1. Sr4RbSb2I3 (space group R-3m, rhombohedral): HSE06 calculated min. direct gap 1.95 eV
2. Na2GeN2 (space group Ibam): HSEsol calculated min. direct gap 3.14 eV, calculated density 3.61 g/cm^3, energy above the convex hull of competing phases 15 meV per atom
3. sodium gold hafnium selenide NaAu3HfSe4 (space group P-43m, cubic): HSE06 calculated min. direct gap 1.16 eV
4. CsI2Br (space group Pnma, orthorhombic): HSE06 calculated min. direct gap 2.87 eV
5. rubidium chromium chloride Rb4Cr3Cl10 (space group P-1, triclinic): r²SCAN+U+rVV10 calculated min. direct gap 1.88 eV
6. cesium indium tin sulfide CsInSnS4 (space group P21/m, monoclinic): PBE calculated min. direct gap 1.33 eV
7. LaLiP2Se6 (space group R3, rhombohedral): HSE06 calculated min. direct gap 2.83 eV
8. barium zinc bismuth antimonide BaZn2BiSb (space group Pnma, orthorhombic): HSE06 calculated min. direct gap 0.23 eV
9. BaSeO3 (space group Fm-3m, cubic): HSE06 calculated min. direct gap 5.30 eV, calculated density 3.33 g/cm^3, energy above the convex hull of competing phases 156 meV per atom
10. SrCaC2O6 (space group P21/c, monoclinic): r2SCAN calculated min. direct gap 5.65 eV
11. α-BeCl2 (space group Ibam): HSE06 calculated min. direct gap 8.06 eV
12. cobalt oxide Co5O8 (space group C2, monoclinic): r²SCAN+U calculated min. direct gap 1.36 eV
13. sodium tin fluoride Na2SnF6 (space group C2/m, monoclinic), treated as non-magnetic: r²SCAN+U calculated min. direct gap 6.48 eV
14. Mn2OsVO6 (space group P1): r²SCAN+U calculated min. direct gap 0.55 eV
15. thallium iron chloride TlFeCl4 (space group Ama2, orthorhombic): PBE calculated min. direct gap 1.56 eV
16. scandium aluminum nitride ScAlN2 (space group R-3m, rhombohedral): r²SCANh calculated min. direct gap 3.78 eV, calculated density 4.25 g/cm^3, energy above the convex hull of competing phases 181 meV per atom
17. chalcopyrite GaAgTe2: HSE06 calculated min. direct gap 1.19 eV, calculated density 5.82 g/cm^3, energy above the convex hull of competing phases -62 meV per atom [lab value: band gap = 1.32 eV (chalcopyrite, direct), density = 6.05 g/cm³ (chalcopyrite, X-ray)]
18. Ca3NF3 (space group Pm-3m): r²SCANh calculated min. direct gap 3.26 eV, calculated density 2.92 g/cm^3, energy above the convex hull of competing phases 33 meV per atom
19. Mn2O5P (space group C2/c, monoclinic): r²SCAN+U calculated min. direct gap 1.06 eV
20. Ba3GeO5 (space group I4/mcm, tetragonal): PBE calculated min. direct gap 2.86 eV
21. mercury tungsten telluride HgWTe2 (space group P-6m2, hexagonal): HSE06 calculated min. direct gap 1.51 eV
22. barium cadmium sulfide BaCdS2 (space group Pnma, orthorhombic): HSE06 calculated min. direct gap 2.64 eV
23. SO2Cl2 (space group Fdd2, orthorhombic): HSE06 calculated min. direct gap 5.52 eV
24. rubidium cadmium arsenide RbCdAs (space group P63/mmc, hexagonal): HSE06 calculated min. direct gap 0.48 eV
25. potassium sodium yttrium selenide KNaY2Se4 (space group R-3m, rhombohedral): HSE06 calculated min. direct gap 3.66 eV
26. Bi2TaO5Br (space group C2/m): r²SCANh calculated min. direct gap 3.02 eV, calculated density 6.94 g/cm^3, energy above the convex hull of competing phases 195 meV per atom
27. Li3PS4 (space group Pmn21): HSE06 calculated min. direct gap 3.95 eV, calculated density 1.90 g/cm^3, energy above the convex hull of competing phases 12 meV per atom
28. K2PtCl6-type TiRb2Cl6: HSEsol calculated min. direct gap 3.54 eV, calculated density 2.93 g/cm^3, energy above the convex hull of competing phases -108 meV per atom [lab value: density = 2.92 g/cm³ (298 K)]
29. BePO3F (space group P21): HSE06 calculated min. direct gap 8.75 eV
30. cesium thallium chloride CsTlCl3 (space group Fm-3m, cubic): HSE06 calculated min. direct gap 2.31 eV
31. Na2Ca3Sb4 (space group P21/c): HSE06 calculated min. direct gap 1.14 eV
32. BaCu2Se2 (space group Pnma): r2SCAN calculated min. direct gap 0.99 eV [lab value: optical gap = 1.8 eV (roughly, at room temperature, by optical transmission and diffuse reflectance, on a polycrystal)]